Computed values

compound & space group & case & method & average volume per atom [Å³/atom] & experiment \\
\hline
Bi4 Ga7 P2 Sb1 & R3m, no. 160 & - & PBEsol & 27.7 & - \\
Li3 S3 Ta1 Te1 & R3m, no. 160 & - & LDA & 27.0 & - \\
Ca1 Co1 H6 Li1 & F4̄3m, no. 216 & - & r2SCAN & 8.5 & - \\
Cr2 Ta1 & Fd3̄m, no. 227 & +2.25% biaxial strain in the (111) plane & optB88-vdW & 14.0 & unstrained Cr2 Ta1 (P63/mmc): volume 14.11 Å³/atom (diffraction) \\
Li1 N1 O1 Ti1 & Pmmn, no. 59 & - & PBEsol & 9.0 & - \\
Cu2 Ga3 & P3̄m1, no. 164 & +2.25% uniaxial strain along [0001] & optB88-vdW & 16.2 & - \\
Cd1 Mg1 Pd4 Pt4 & C2/m, no. 12 & - & optPBE-vdW & 16.1 & - \\
Cu2 La1 Y1 & Fm3̄m, no. 225 & - & PET-OMat-S (machine-learned potential) & 22.7 & - \\
Al2 Ca1 Te4 & I422, no. 97 & - & PBEsol & 30.2 & - \\
Cl3 F3 Fr2 Ga1 Na1 & Fmm2, no. 42 & - & PBEsol & 24.0 & - \\
Hf1 Pd1 & P2₁/m, no. 11 & - & PBEsol & 18.1 & - \\
cubic strontium chloride & - & -4.5% biaxial strain in the (001) plane & LDA & 24.6 & unstrained SrCl2 (Fm-3m): volume 28.23 Å³/atom (diffraction) \\
C49 zirconium disilicide & - & at 3 GPa & PBEsol & 16.0 & ZrSi2 (Cmcm) at ambient pressure: volume 16.79 Å³/atom (diffraction) \\
Mo2 N1 Zr1 & P4/nmm, no. 129 & - & PET-MAD-S 1.6 (machine-learned potential) & 14.1 & - \\
Hf1 O8 Sn3 & Pmmm, no. 47 & - & PET-OMAD-S (machine-learned potential) & 12.2 & - \\
Pt2Ni4Al3Ge3 & I4/mmm & - & MS-B86bl & 13.0 & - \\
Co1 Cu10 Pt1 & C2/m, no. 12 & at 1.5 GPa & HSE06 & 12.2 & - \\
Li1 Sb1 Sr1 & P6̄m2, no. 187 & - & PET-OMat-S (machine-learned potential) & 29.1 & Li1 Sb1 Sr1 (Pnma): volume 27.29 Å³/atom (diffraction) \\
N1 O2 Sb1 Sr1 & Ima2, no. 46 & - & HSE06 & 13.0 & - \\
Hg1 Mg4 O6 Zn1 & C2/m, no. 12 & - & LDA & 10.2 & - \\
AlB2 & P6/mmm & - & rVV10 & 8.6 & - \\
Al1 As3 Ga3 P1 & Pmm2, no. 25 & - & optB86b-vdW & 22.5 & - \\
Cd4 S6 Se1 Zn3 & R3m, no. 160 & -1% biaxial strain in the (0001) plane & r2SCAN & 23.0 & - \\
Hf5 Se12 Sn1 & F222, no. 22 & - & PET-OMat-S (machine-learned potential) & 26.6 & - \\